First-principles data

Calculations on Sc2InB2N5 (Immm) with DFT (PBEsol) yield a cell volume per atom of 9.8 Å³/atom.
Calculations on wurtzite AlN (P63mc) (-1.5% biaxial strain in the (0001) plane) with revPBE+D3(BJ) yield a cell volume per atom of 10.1 Å³/atom. As measured, unstrained AlN (P63mc) has a volume of 10.43 Å³/atom (diffraction).
Calculations on α-quartz silicon(IV) oxide (P3221) (+1.6% biaxial strain in the (0001) plane) with HSE06 hybrid DFT yield a calculated direct band gap of 8.221 eV. When unstrained SiO2 (P42/mnm) is measured, the optical gap is 8.75 eV (single crystal, 290 K, optical absorption threshold).
Calculations on Rb2Ca2Cl5Br (Cmmm) with LDA (VWN) yield a CBM effective mass of 0.40 m_0.
With PET-OMat-S (machine-learned potential), we obtain for WSiC2 (P63mc) a ΔHf of 0.30 eV/atom.
Calculations on Ni6BSi2 (P-62m) (+0.5% biaxial strain in the (0001) plane) with SevenNet-0 (machine-learned potential) yield a cell volume per atom of 10.3 Å³/atom. Experimentally, unstrained Ni6BSi2 (P-62m) has a volume of 10.38 Å³/atom (diffraction).
With DFT (PBEsol), we obtain for Ba8Bi4OH2 (I4/mmm) a cell volume per atom of 33.9 Å³/atom.
Calculations on Cs2SiCl2F4 (I4/mmm) with r2SCAN meta-GGA (remark: doubtful) yield a hole effective mass mh* harmonically averaged over directions of 2.185 m_0.